[DD-r2SCANH] V2MgO6 [C2/m], at p = 8 GPa: computed E_g (direct) = 4.237 eV
[DFT-LDA] ordered Ga0.75Al0.25Sb [Amm2] (remark: doubtful: the gap is so narrow that the bands may be crossed or inverted): computed E_g (direct) = 0.030 eV
[WC] KCsS [R-3m], using the CsKSe cell parameters: computed E_g (direct) = 2.101 eV
[r2SCAN meta-GGA] Cu2AgFrSe2 [C2/m], (010) plane strained biaxially by +2%: computed E_g (direct) = 1.835 eV
[optB88-vdW] Li2RbCsS2 [P4mm]: computed E_g (direct) = 2.793 eV
[DD-RSH-CAM] Ti3Pt3Pb2Si [P3m1], on the lattice of Ti3Pt3Ge2Si: computed E_g (direct) = 1.567 eV
[WC] Al3PAsSb [P3m1], (11-20) plane strained biaxially by +1.6%: computed E_g (direct) = 0.389 eV
[HISS] ICl3 [P-1], at p = 2 GPa: computed E_g (direct) = 3.250 eV
[GLLB-SC] ordered MgSe0.5Te0.5 [P3m1], shear strain of +2.25% between the [0001] and [1-100] directions: computed E_g (direct) = 3.710 eV
[HSE06 hybrid DFT] ferroelectric orthorhombic HfO2, (001) plane strained biaxially by -1%: computed E_g (direct) = 6.218 eV; vs measured: unstrained HfO2 (monoclinic, P21/c): smallest direct gap 5.61 eV (powder, 300 K, diffuse reflectance)
[r2SCAN+rVV10] CdHgSeTe [P-6m2]: computed E_g (direct) = 0.321 eV
[CAM-B3LYP+SOC] LaBiAl2O6 [R3], +3% biaxial strain in the (0001) plane: computed E_g (direct) = 6.751 eV